Compound, Symmetry, Case, lab value, Method, Remark, Result
chalcopyrite CuBSe₂, "I4̄2d, #122", -4.5% biaxial strain in the (100) plane, -, r2SCAN, -, V/N 16.1 Å³/atom
tetragonal Cd2 Ge1 Si1 Sr2, "P4mm, #99", -, -, LDA, -, formation energy from the elements -0.45 eV atom⁻¹
wurtzite CdO, P63mc, +4.5% biaxial strain in the (10-10) plane, unstrained CdO (Fm-3m): volume = 12.94 Å³/atom (diffraction), HSE06, -, V/N 16.7 Å³/atom
Cu3Au-type CrPt₃, -, +0.75% biaxial strain in the (110) plane, -, MS2, -, calculated electronic band gap 0.00 eV
orthorhombic Ag1 Sn5, "Cmmm, #65", -, -, LDA, -, V/N 24.2 Å³/atom
wolframite-type MgMoO₄, -, at 6 GPa, -, r2SCAN, -, maximum first-shell bond length around molybdenum 1.872 Å; volume strain εV -3.782 %
orthorhombic Ge1 La1, "Pnma, #62", -, -, r2SCAN, -, e-ph coupling constant 0.593; average distance an electron travels between collisions at room temperature 2.705 nm
tetragonal As1 Bi2 P1 Rb4 Sr4, "I4mm, #107", on the lattice of Cs4Sr4AsPBi2, -, MACE-MPA-0+D3(BJ) (machine-learned potential), without LO-TO splitting, highest phonon wavenumber at q = 0 (without LO–TO splitting) 170 cm⁻¹
orthorhombic In1 Li1 S1 Se1, "I2₁2₁2₁, #24", -, -, PBEsol, -, bulk elastic modulus 36 GPa
rhombohedral Ac1 Na1 Se1 Te1, "R3m, #160", -, -, PBEsol, -, min. optical phonon freq. at Γ (imag. as negative) 84.10 cm⁻¹; direction-averaged optical dielectric constant 6.401; n∞ (orientational average) 2.530; Δn (ne − no) -0.258
Mn2AgAl3, P4/mmm, -, -, r2SCAN, -, density of states within about 0.4 eV of the Fermi energy 0.402 states/eV per atom; spin polarisation of the electronic states near the Fermi level -11.48 %; largest local spin magnetic moment μ_spin 2.835 μ_B
trigonal Cd1 In2 Pt9, "P3̄m1, #164", -, -, r2SCAN, -, min. optical phonon freq. at Γ (imag. as negative) 61.87 cm⁻¹